DFT (PBE) run on AlCr2HfN4 (space group P2/m, No. 10) finished: theoretical band gap = 0.00 eV
HSE06 hybrid DFT run on O10SbTaV2 (space group Pm, No. 6) finished: theoretical band gap = 2.84 eV
DFT (PBE) run on Na2IrO3 (space group C2/m), +2.25% uniaxial strain along [100], other dimensions held finished: theoretical band gap = 0.00 eV; vs experiment: unstrained Na2IrO3 (monoclinic layered honeycomb, C2/m): band gap = 0.34 eV (single crystal, 130 K, angle-integrated photoemission with in-situ potassium deposition)
r2SCAN meta-GGA run on Mo2N6NbZr3 (space group Cm, No. 8), (010)-plane biaxial strain: -0.5% finished: theoretical band gap = 0.00 eV
r2SCAN meta-GGA run on Hf2N4TiZr (space group Cmmm, No. 65) finished: theoretical band gap = 0.00 eV
TPSS run on S2Sn, two-dimensional (2D) nanosheet, +1% in-plane biaxial strain finished: theoretical band gap = 1.70 eV
DFT (PBEsol) run on rhodochrosite (MnCO3) (space group R-3c) finished: theoretical band gap = 2.08 eV
PBE0@PBE run on Se3Y2 (space group R-3m, No. 166) finished: theoretical band gap = 3.08 eV
PBE0@PBE run on LuO8Ta2Y (space group C2, No. 5), under uniaxial strain of +1% in the [010] direction finished: theoretical band gap = 6.72 eV
HSE06@PBE run on GaIn3Se2Te2 (space group P3m1, No. 156), (0001)-plane biaxial strain: -0.8% (remark: doubtful: a single step from semilocal orbitals may not be sound here) finished: theoretical band gap = 0.00 eV
DFT (PBE) run on Ba2O6TiZr (space group P4/mmm, No. 123), (110)-plane biaxial strain: -1.6% finished: theoretical band gap = 2.16 eV; vs experiment: unstrained Ba2O6TiZr (alloy, Pm-3m): band gap = 3.3 eV (diffuse reflectance)
GW (G₀W₀@PBE) run on wurtzite BeO (space group P63mc), +2% uniaxial strain along [11-20] finished: theoretical band gap = 10.20 eV; vs experiment: unstrained BeO (wurtzite, P63mc): band gap = 10.6 eV
optB88-vdW run on Cd3S5SeZn3 (space group Cm, No. 8), +1% biaxial strain in (001), no Poisson relaxation finished: theoretical band gap = 1.41 eV
GW (G₀W₀@PBE) run on ordered AlAs0.25P0.75 (space group P-43m, No. 215), (111)-plane biaxial strain: +0.75% finished: theoretical band gap = 1.87 eV
vdW-DF-cx run on Os (space group P63/mmc) finished: theoretical band gap = 0.00 eV; vs experiment: band gap = 0 eV (a metal, no gap)
HSE03 run on Ge2Se2SnTe (space group Imm2, No. 44) (remark: doubtful: the step to a band edge, which was taken from another method's bands, may not hold here) finished: theoretical band gap = 0.00 eV
PBE0 run on ordered Sc0.625Al0.375N (space group P-6m2, No. 187), P-6m2 ordering, 75% unlike pairs finished: theoretical band gap = 3.21 eV
PBE+D3(BJ) run on Mo2S7SeW2 (space group Cm, No. 8) finished: theoretical band gap = 0.79 eV
GW (G₀W₀@PBE) run on AgBr (space group F-43m) finished: theoretical band gap = 2.22 eV; vs experiment: AgBr (Fm-3m): band gap = 2.8 eV (probably optical gap)
GW (G₀W₀@PBE) run on t-HfO2, P = 6 GPa finished: theoretical band gap = 6.31 eV; vs experiment: HfO2 (phase not stated): band gap = 5.6 eV (approximate, gate dielectric)
PBE0@PBE run on GeSn5N8 (space group R-3m) finished: theoretical band gap = 2.02 eV
r2SCAN meta-GGA run on NbS2, two-dimensional (2D) nanosheet, +6% in-plane biaxial strain finished: theoretical band gap = 0.00 eV
revTPSS run on Al2BGaNSb3 (space group Amm2, No. 38) finished: theoretical band gap = 0.00 eV
r2SCAN meta-GGA run on In4TeSeS2, sheet, +2% uniaxial strain in its plane, at right angles to a shortest lattice vector finished: theoretical band gap = 1.68 eV